DFT results

Compound & Symmetry & Case & Theory & Remark & Calculated Eg [eV] & measured \\
\hline
InAlSb2 & P3m1 & - & PBE0@PBE & - & 1.58 & - \\
MnCoNi2 & Pmmm & - & PW91 & - & 0.00 & - \\
La4ScIn3O12 & P-1 & - & GGA-PBEsol & - & 3.45 & - \\
RuIr(001) & Pmmn & film thickness 14.2 Å & GGA-PBE & - & 0.00 & - \\
3R-MoSe2 & - & 2D form, 2-layer stack & HSE & - & 1.64 & MoSe2 (R3m): optical gap = 1.54 eV (nanostructure, 1 layer, photoluminescence) \\
scheelite-type BaWO4 & I41/a & - & PW91 & - & 4.62 & - \\
Sc2InN3(010) & Immm & film thickness 4.5 Å & GGA-PBE & - & 1.48 & - \\
Co2Pd(100) & Immm & film thickness 5.2 Å & GGA-PBEsol & - & 0.00 & - \\
KScHfSnO6 & Pm & - & GW (G0W0 from PBE) & - & 4.09 & - \\
ferroelectric NaNO2 & - & - & HSE06@PBE & - & 4.42 & optical gap = 3.14 eV (293.15 K, optical absorption edge) \\
rock-salt PbTe & Fm-3m & (110) surface, 11.5 Å film & HSE & - & 0.52 & bulk PbTe (rock salt, Fm-3m): band gap = 0.32 eV (300 K, earlier experiment) \\
Li2SnGeN2O2 & Pc & - & r²SCAN & - & 2.78 & - \\
PbSe & Cmcm & sheet, 3 layers & LDA & - & 0.89 & bulk PbSe (halite, Fm-3m): band gap = 0.27 eV \\
Ti4CN(100) & Cmmm & film thickness 10.6 Å & GGA-PBEsol & - & 0.00 & - \\
TaNbC2(010) & C2/m & film thickness 7.9 Å & GGA-PBEsol & - & 0.00 & - \\
AgCu2Sn(100) & P2_1/m & film thickness 10.0 Å & GGA-PBEsol & - & 0.00 & - \\
t-ZrO2 & - & - & PBE0 & - & 6.48 & band gap = 5.8 eV (tetragonal) \\
In2AlGaO6 & R3 & - & GW (G0W0 from PBE) & - & 3.63 & - \\
GaAlN2 & Cm & (010) surface, 7.9 Å film & HSE06@PBE & - & 3.32 & - \\
ScAlN2(10-10) & R-3m & film thickness 5.3 Å & HSE & - & 1.66 & - \\
Sc2TiSiO7 & Cm & (010) surface, 4.3 Å film & WC & - & 3.18 & - \\
GeSiO4(100) & P2_1 & film thickness 8.8 Å & GGA-PBE & - & 1.50 & - \\
Ge3Si & Imm2 & - & GGA-PBEsol & doubtful: the gap is so narrow that the bands may be crossed or inverted & 0.07 & - \\
Ba2YNbO6 & Fm-3m & (110) surface, 6.0 Å film & GGA-PBE & - & 2.26 & bulk Ba2YNbO6 (Fm-3m): band gap = 3.8 eV (powder, diffuse reflectance) \\
Ni2B(101) & I4/mcm & film thickness 4.9 Å & LDA & - & 0.00 & bulk Ni2B (I4/mcm): band gap = 0 eV (metallic, no gap) \\
TiMoCS & P-6m2 & - & GGA-PBEsol & - & 0.00 & - \\
Y2TaNbO8 & C222 & - & HSE06@PBE & - & 4.01 & - \\
In3GaSe3S & Pm & 2D form, 3-layer stack & PBE0@PBE & - & 2.06 & - \\
GaCl2 & Pnna & (001) surface, 9.5 Å film & HSE06@PBE & - & 4.86 & - \\
Ag6AlIn5O12 & P-31m & - & HSEsol & - & 1.77 & - \\
NaInS2 & R-3m & - & GGA-PBEsol & - & 1.79 & band gap = 2.3 eV \\
In2GaSb2As(010) & Cm & film thickness 6.7 Å & GGA-PBE & - & 0.38 & - \\